MnFe$_{5}$Co$_{6}$ (space group Immm, no. 71) by DFT-r2SCAN => maximum magnetic moment on an individual atom 3.39 μB, magnetization 2.42 T, magnitude of the spin polarization at the Fermi level 45 %, energy of the lowest non-ferromagnetic order relative to the ferromagnetic state 127 meV per magnetic atom
PrMnB$_{4}$ (space group Pbam, no. 55) by DFT-r2SCAN (remark: 4f moments left out) => maximum magnetic moment on an individual atom 2.62 μB, magnetization 0.00 T, magnitude of the spin polarization at the Fermi level 0.00 %, energy of the lowest non-ferromagnetic order relative to the ferromagnetic state -39 meV per magnetic atom
Co5Ir (space group P-3m1) by DFT-r2SCAN => maximum magnetic moment on an individual atom 2.02 μB, magnetization 0.00 T, magnitude of the spin polarization at the Fermi level 0.00 %, energy of the lowest non-ferromagnetic order relative to the ferromagnetic state -6 meV per magnetic atom
NiGeTeO$_{6}$ (space group P4$_{2}$nm, no. 102) by DFT-HSE06 => maximum magnetic moment on an individual atom 1.71 μB, magnetization 0.00 T, energy of the lowest non-ferromagnetic order relative to the ferromagnetic state -6 meV per magnetic atom
MnTi$_{2}$O$_{6}$ (space group Pbcn, no. 60) by DFT-r2SCAN (remark: the magnetic order is undecided) => maximum magnetic moment on an individual atom 2.46 μB, magnetization 0.40 T, energy of the lowest non-ferromagnetic order relative to the ferromagnetic state 0.0 meV per magnetic atom
NiIr$_{4}$ (space group I4/m, no. 87) by DFT-r2SCAN => maximum magnetic moment on an individual atom 0.71 μB, magnetization 0.21 T, magnitude of the spin polarization at the Fermi level 23 %, energy of the lowest non-ferromagnetic order relative to the ferromagnetic state 19 meV per magnetic atom
WMnIr$_{2}$ (space group Pmma, no. 51) by DFT-r2SCAN => maximum magnetic moment on an individual atom 3.56 μB, magnetization 0.00 T, magnitude of the spin polarization at the Fermi level 0.00 %, energy of the lowest non-ferromagnetic order relative to the ferromagnetic state -200 meV per magnetic atom
chromium orthoborate (CrBO$_{3}$) (space group Pnma, no. 62) by r2SCAN+U => maximum magnetic moment on an individual atom 2.43 μB, magnetization 0.00 T, energy of the lowest non-ferromagnetic order relative to the ferromagnetic state -1 meV per magnetic atom
LuV$_{21}$Te$_{22}$Se$_{17}$S$_{3}$ (space group Cm, no. 8) by DFT-r2SCAN (remark: the magnetic order is undecided) => maximum magnetic moment on an individual atom 1.72 μB, magnetization 0.22 T, magnitude of the spin polarization at the Fermi level 25 %, energy of the lowest non-ferromagnetic order relative to the ferromagnetic state 3 meV per magnetic atom
Ag$_{2}$MnTeO$_{6}$ (space group P$\bar{3}$1c, no. 163) by HSE06+D3 (remark: the magnetic order is undecided) => maximum magnetic moment on an individual atom 2.59 μB, magnetization 0.00 T, energy of the lowest non-ferromagnetic order relative to the ferromagnetic state -1 meV per magnetic atom
GdGe₁₅Te₃₁I (space group P1) by r2SCAN+rVV10 (remark: the magnetic order is undecided) => maximum magnetic moment on an individual atom 7.03 μB, magnetization 0.05 T, energy of the lowest non-ferromagnetic order relative to the ferromagnetic state 0.0 meV per magnetic atom
V$_{2}$(PO$_{4}$)$_{3}$ (space group R$\bar{3}$, no. 148) by r2SCAN+U (remark: the magnetic order is undecided) => maximum magnetic moment on an individual atom 0.81 μB, magnetization 0.05 T, energy of the lowest non-ferromagnetic order relative to the ferromagnetic state 0.0 meV per magnetic atom
CoNi$_{8}$Cu$_{6}$ (space group P$\bar{3}$m1, no. 164) by DFT-r2SCAN (remark: the magnetic order is undecided) => maximum magnetic moment on an individual atom 1.99 μB, magnetization 0.55 T, magnitude of the spin polarization at the Fermi level 64 %, energy of the lowest non-ferromagnetic order relative to the ferromagnetic state 0.0 meV per magnetic atom
Ba$_{2}$AgRuO$_{6}$ (space group C2/m, no. 12) by DFT-r2SCAN => maximum magnetic moment on an individual atom 0.99 μB, magnetization 0.00 T
Co$_{4}$Zn$_{2}$N (space group Cmmm, no. 65) by DFT-r2SCAN => maximum magnetic moment on an individual atom 1.57 μB, magnetization 0.81 T, magnitude of the spin polarization at the Fermi level 43 %, energy of the lowest non-ferromagnetic order relative to the ferromagnetic state 6 meV per magnetic atom
YNiO3 (space group Pnma) by DFT-r2SCAN => maximum magnetic moment on an individual atom 1.32 μB, magnetization 0.22 T, energy of the lowest non-ferromagnetic order relative to the ferromagnetic state 11 meV per magnetic atom [observed: YNiO3 (monoclinic distorted perovskite, insulating state, P21/c): ordered moment 0.7 μB (powder, for Ni)]